DFT results

Ni2Co(PO4)2 (P21), pH: 3
functional: a Pourbaix diagram (r2SCAN+U, with tabulated energies of ions and oxides)
driving force to decompose in water at pH 3 and 0.8 V: 0.16 eV per atom
share of its atoms other than O and H that dissolve or leave as gas at pH 3 and 0.8 V: 100 %
volume of the solids with oxygen that it turns into at pH 3 and 0.8 V, over its own: 0.0